DFT results

| crystal | symmetry | theory | result | experiment |
|---|---|---|---|---|
| RbKCu4Cl4I2 | Pm | HSE | cell volume per atom 28 Å³ per atom | - |
| TaS2 | P-6m2 | r2SCAN+D3(BJ) | cell volume per atom 19 Å³ per atom | TaS2 (Fmm2): volume 35.06 Å³/atom (diffraction) |
| As2S3 | Pnma | rev-vdW-DF2 | average electron effective mass 0.35 m0 | - |
| SrCd2Pt | Cmcm | GGA-PBEsol | K_0 58 GPa | - |